Calculated properties

Q: What does SCAN give for La3B2C2N2 [C2/m]?
A: The density of states within about 0.2 eV of the Fermi energy is 0.222 states/eV per atom.

Q: What does BEEF-vdW give for Cr2B3 [Cmcm] (-1% uniaxial strain along [010])?
A: The density of states within about 0.2 eV of the Fermi energy is 0.685 states/eV per atom, the elastic strain energy is 1.430 meV per atom and the applied uniaxial stress (σ > 0 for tension) is -5.384 GPa.

Task: estimate the r2SCAN result for Sc2GeO4 [R-3m] (at 1.5 GPa).
Answer: calculated energy gap 2.45 eV

Q: What does PBEsol give for TiIrSi [Pnma] (at 10 GPa)?
A: The density of states within about 0.4 eV of the Fermi energy is 0.618 states/eV per atom.

Q: What does HSEsol give for γ-MoNi3 (+0.8% biaxial strain in the (001) plane)?
A: The density of states within about 0.2 eV of the Fermi energy is 0.447 states/eV per atom, the elastic strain energy is 1.906 meV per atom and the average in-plane normal stress (+ tensile, − compressive) is 3.664 GPa.

Q: What does MACE-MPA-0 (machine-learned potential) give for Cd3Hg2ZnS6 [P3m1]?
A: The arithmetic mean of the Voigt and Reuss shear moduli is 15.95 GPa, the aggregate Young's modulus Y (VRH) is 43.34 GPa, the elastic stiffness c11 is 70.92 GPa, the elastic stiffness c12 is 42.72 GPa, the elastic stiffness c13 is 35.43 GPa and the elastic stiffness c33 is 93.73 GPa.

Q: What does MACE-MPA-0 (machine-learned potential) give for UCo6Ge6 [P6/mmm] (+2.4% uniaxial strain along [11-20])?
A: The elastic strain energy is 4.617 meV per atom and the applied uniaxial stress (σ > 0 for tension) is 4.522 GPa.

Q: What does HSE06 give for In4PAs2Sb [P-4m2]?
A: The calculated minimum direct band gap is 0.337 eV.

Q: What does PET-OMat-S (machine-learned potential) give for PbSn4S5 [C2/m]?
A: The heat of formation is -0.45 eV per atom.

Task: estimate the SCAN result for K2Sb2TeSe3 [P1] (on the lattice of Rb2Sb2TeSe3).
Answer: average electron effective mass 0.51 m₀

Task: estimate the PET-OMat-S (machine-learned potential) result for SrLuCuS2Se [Cmcm] (remark: without LO-TO splitting).
Answer: maximum zone-center phonon frequency (no LO-TO splitting) 271 cm-1

Q: What does r2SCAN give for Ir2Co2RhAl5 [C2/m]?
A: The density of states within about 0.2 eV of the Fermi energy is 0.398 states/eV per atom.

Task: estimate the r2SCAN result for Y2Si2O7 [Fd-3m] (+1% uniaxial strain along [110], other dimensions held).
Answer: elastic strain energy 1.169 meV per atom and applied uniaxial stress (σ > 0 for tension) 4.165 GPa

Q: What does PBEsol give for ZnGaAlS4 [I-4] (at 0.5 GPa)?
A: The atomic volume is 20.2 Å³ per atom.

Task: estimate the GAM result for Ag12Al5Sn [P-62m].
Answer: density of states within about 0.4 eV of the Fermi energy 0.312 states/eV per atom

Task: estimate the MACE-MPA-0 (machine-learned potential) result for Sc2TiSbO6 [R3].
Answer: bulk modulus K 142 GPa

Task: estimate the HSE06+D3 result for CTe2 [Pbcn] (at 2 GPa).
Answer: calculated minimum direct band gap 0.859 eV

Q: What does rev-vdW-DF2 give for Br3F [Cmc2_1] (at 2 GPa)?
A: The harmonic mean of the directional hole effective masses is 1.597 m₀.

Q: What does PBEsol+DMFT give for CoOF [P4_12_12] (on the lattice of TiOF)?
A: The largest long-lived d-shell local moment in the paramagnetic state is 3.747 μ_B and the largest instantaneous d-electron local moment is 3.776 μ_B.

Experimentally, unstrained MgGeO3 (Pbca) has an optical gap of 5.68 eV (polycrystal, 295 K, diffuse reflectance).
Q: What does DD-RSH-CAM give for MgGeO3 ilmenite (-1% uniaxial strain along [1-100])?
A: The calculated energy gap is 7.87 eV.

Q: What does mBJ give for Zn5SeTe4 [Cm]?
A: The harmonic mean of the directional hole effective masses is 0.350 m₀.

Q: What does MGGAC give for CsLaZnF6 [P312]?
A: The average electron effective mass is 0.66 m₀.

Task: estimate the PBEsol+SOC result for FePd8 [I4/mmm].
Answer: net magnetic moment μ 0.64 μB per atom

Q: What does rVV10 give for SnTaNbTe6 [Cm]?
A: The heat of formation is -0.24 eV per atom.

Task: estimate the HSE06 result for Ta3W2 [C2/m].
Answer: atomic volume 17.0 Å³ per atom

Measurements on GaN (P63mc) find a volume of 11.52 Å³/atom (diffraction).
Q: What does r2SCAN give for zinc-blende GaN?
A: The atomic volume is 11.4 Å³ per atom.

Q: What does r2SCAN+SOC give for La2Zn6SiGe [Amm2]?
A: The density of states within about 0.2 eV of the Fermi energy is 0.244 states/eV per atom.

Task: estimate the HSE06+D3(BJ) result for C12H10AgN12 [P-1].
Answer: density of states within about 0.4 eV of the Fermi energy 0.079 states/eV per atom

Task: estimate the MS1 result for TaNb2ReS8 [P-6m2] (remark: doubtful: it includes the strain energy of another functional's geometry).
Answer: heat of formation -0.81 eV per atom

Task: estimate the LDA result for Mn2GeCl6 [C2/m] (on the lattice of Mn2GeBr6).
Answer: largest atomic spin magnetic moment 4.365 μ_B

Q: What does PET-OMAD-S (machine-learned potential) give for Ga5Al3Bi8 [R3m]?
A: The heat of formation is 0.08 eV per atom.

Q: What does vdW-DF-cx give for BaHfP2 [P4/nmm]?
A: The density of states within about 0.2 eV of the Fermi energy is 0.079 states/eV per atom.